Simulation summary

[DFT (PBE)] In₃BP₂As₂ (space group #160): cell volume per atom = 24.1 Å^3/atom
[SevenNet-l3i5 (machine-learned potential)] ordered AlAs₀.₅Sb₀.₅ (space group #115): elastic tensor component C44 = 27.43 GPa
[MACE-MPA-0 (machine-learned potential)] YLuAl₂O₆ (space group #146) (remark: without LO-TO splitting): highest Γ-point phonon frequency = 746 cm-1
[DFT-LDA] Pt₃Hg (space group #221), +1.6% (111) biaxial strain, out-of-plane dimension fixed: lowest ω_opt(Γ) (< 0 if imaginary) = 93.79 cm-1
[DFT (PBE)] HfW₂TiO₈ (space group #10), -1.2% (001) biaxial strain: N(E) within ~0.4 eV of E_F = 0.512 states/eV per atom
[SevenNet-l3i5 (machine-learned potential)] L12 MnPt₃, at 1.5 gigapascals: cell volume per atom = 15.1 Å^3/atom; vs measured: MnPt3 (Pm-3m) at ambient pressure: volume = 14.83 Å³/atom (diffraction)
[DFT (PBE)] HfAlC₂ (space group #166), +2% (0001) biaxial strain: lattice parameter along the a axis = 3.295 Å, c = 14.82 Å, density = 8.205 g cm⁻³, average nearest-neighbor distance ⟨d_NN⟩ = 2.257 Å, minimum first-shell distance around Al = 2.246 Å, d_max from Al to its first coordination shell = 2.246 Å
[rSCAN] cubic PbHfO₃, relaxed from Pm-3m: calculated E_g = 2.92 eV; vs measured: PbHfO3 (perovskite, Pbam): band gap = 3.4 eV (optical measurement)
[DFT (PBEsol)] RhCu (space group #51): magnetic moment = 0.35 μ_B/atom
[DFT (PBE)] TiWSi4 (space group F222), -1.6% biaxial strain in the (001) plane: N(E) within ~0.2 eV of E_F = 0.320 states/eV per atom, ΔE vs. the undeformed cell = 6.811 meV per atom, ⟨σ_∥⟩ (tension positive) = -5.018 GPa
[DFT (PBEsol)] NiCuAl₂ (space group #123), [001] axis strained uniaxially by +2% (remark: without LO-TO splitting): highest Γ-point phonon frequency = 343 cm-1
[PET-OMat-S (machine-learned potential)] Pd₂Si (space group #225), +1.5% (001) biaxial strain, out-of-plane dimension fixed: lowest ω_opt(Γ) (< 0 if imaginary) = 168.1 cm-1
[DFT (PBE)] Cd2Bi (space group P63/mmc): N(E) within ~0.2 eV of E_F = 0.502 states/eV per atom, ΔE relative to P6/mmm = -9.41 meV per atom
[GFN1-xTB (tight binding)] ordered Al₀.₅Ga₀.₅P (space group #115), P4̄m2 ordered phase, 22% dissimilar pairs: cell volume per atom = 21.9 Å^3/atom
[HSE06@PBE] TaO2H (space group P42/mmc), at 4.5 GPa: calculated E_g = 3.07 eV
[DFT (PBE)] C54 TiSi₂ (space group #70), [001] axis strained uniaxially by -1%: cell volume per atom = 14.1 Å^3/atom; vs measured: unstrained TiSi2 (Fddd): volume = 14.14 Å³/atom (diffraction)
[DFT (PBE)] ZnWO₄ (space group #13), -2% (100) biaxial strain: d_max from W to its first coordination shell = 2.140 Å, ε_⊥ (normal to the (100) plane) = 1.927 %
[DFT (PBEsol)] TiTa (space group P3m1), at 1.5 GPa: calculated E_g = 0.00 eV
[PBE+D3(BJ)] Ta₂NbMoSe₈ (space group #44), +2.4% (010) biaxial strain (remark: doubtful): N(E) within ~0.4 eV of E_F = 0.586 states/eV per atom
[DFT (PBEsol)] Rb₂MnTe₂ (space group #72), at 4 gigapascals: lattice parameter along the a axis = 7.155 Å, b-axis length = 13.82 Å, c = 6.663 Å, density = 4.851 g cm⁻³, average nearest-neighbor distance ⟨d_NN⟩ = 2.961 Å, minimum first-shell distance around Te = 2.658 Å; vs measured: Rb2MnTe2 (Ibam): a = 7.667, b = 14.571, c = 6.996 Å (diffraction, on the paper's own axes)
[PET-OMAD-S+D3(BJ) (machine-learned potential)] ordered In₀.₃₇₅Sc₀.₆₂₅N (space group #156): heat of formation = -1.24 eV/atom
[rev-vdW-DF2] Ge₂BiSbSe₅ (space group #160), -1% (0001) biaxial strain: cell volume per atom = 26.0 Å^3/atom
[DFT-LDA] MoTaSTe₃ (space group #156) (remark: doubtful: it includes the strain energy of another functional's geometry): heat of formation = -0.52 eV/atom
[DFT-LDA] ordered HgI₀.₂₅Cl₁.₇₅ (space group #6) (remark: doubtful): mean clamped-ion dielectric constant = 5.320, zero-frequency electronic refractive index (directional average) = 2.307
[PET-OMat-S+D3(BJ) (machine-learned potential)] ZrCl₄ (space group #13), +1.5% (010) biaxial strain, out-of-plane dimension fixed: ΔE vs. the undeformed cell = 1.152 meV per atom, ⟨σ_∥⟩ (tension positive) = 0.416 GPa
[AM05] tetragonal rutile SnO₂, +1% (110) biaxial strain: ΔE vs. the undeformed cell = 3.587 meV per atom, ⟨σ_∥⟩ (tension positive) = 4.944 GPa
[LAK] ZrMoO₅ (space group #107) (remark: doubtful: it includes the strain energy of another functional's geometry): heat of formation = -2.69 eV/atom
[DFT (PBE)] S₂MoO₉ (space group #123) (remark: doubtful): heat of formation = -0.40 eV/atom
[r2SCAN meta-GGA] Ga₄NP₃ (space group #115), under +6.75% shear between [100] and [001]: effective mass of electrons = 0.13 mₑ
[DFT (PBE)] ordered Ge₀.₈₁₂₅Si₀.₁₈₇₅ (space group #8), -1.5% strain along the [010] axis, no transverse cell relaxation: calculated E_g = 0.16 eV
[PET-OMAD-S (machine-learned potential)] InB₅P₆ (space group #8): modulus of rigidity (Hill average) = 96.46 GPa, modulus of elasticity (Hill average) = 234.2 GPa
[DFT (PBE)] Sc₂GaAlN₄ (space group #12) (remark: without LO-TO splitting): highest Γ-point phonon frequency = 645 cm-1